DFT results

In3AuSb4 (I-42m) / PBEsol+D3(BJ) / density of states N(E) averaged over approximately E_F ± 0.2 eV 0.514 states/eV per atom
La3AuGa2 (P4/mmm), -0.75% biaxial strain in the (001) plane / PBEsol / cell volume per atom 25.4 A^3/atom
Ba2Co2Zn (R-3m) / rMS-RPBEl / density of states N(E) averaged over approximately E_F ± 0.2 eV 0.947 states/eV per atom / spin polarisation near the Fermi level 1.12 % / largest local spin magnetic moment μ_spin 1.531 μB
ordered In0.2Ga0.4Al0.4N (Imm2) / LDA (remark: doubtful: it includes the strain energy of another functional's geometry) / E_f -1.04 eV per atom
Cu2GeO3 (Cc) / PBE0 / theoretical lowest direct band-gap energy E_dir 2.415 eV
BaCd2P2 (P-3m1) / vdW-DF-cx / cell volume per atom 25.1 A^3/atom
ZrNb2Pt (P42/mmc) / r2SCAN / density of states N(E) averaged over approximately E_F ± 0.2 eV 0.657 states/eV per atom
ZnLa3O (Pm-3m) / SCAN / cell volume per atom 25.0 A^3/atom
RbHgScF6 (P312), +2.4% [11-20] uniaxial strain / PET-OMat-S+D3(BJ) (machine-learned potential) / cell volume per atom 19.3 A^3/atom
BaCd2AgSi (I4mm) / PBEsol / density of states N(E) averaged over approximately E_F ± 0.2 eV 0.366 states/eV per atom / G_VRH 29.53 GPa / VRH Young's modulus 76.00 GPa / stiffness matrix element C11 103.8 GPa / stiffness matrix element C12 23.15 GPa / stiffness matrix element C13 46.90 GPa
SrHfO3 (R-3), (0001) in-plane biaxial strain of -1% / TPSSh / theoretical lowest direct band-gap energy E_dir 5.853 eV [expt.: SrHfO3 (Pnma): band gap = 6.1 eV (film, spectroscopic ellipsometry)]
CuHg2GaSe2S2 (P1) / PET-OMAD-S (machine-learned potential) / aggregate shear-wave velocity V_S 1.740 km s⁻¹ / elastic Debye temperature θ_D 204.6 K